{"compound": "1T-TiSe2", "method": "MVS", "theoretical band gap [eV]": 0.0, "measured": "band gap = 0.08 eV (1T, normal state (1x1x1), 300 K, ARPES)"}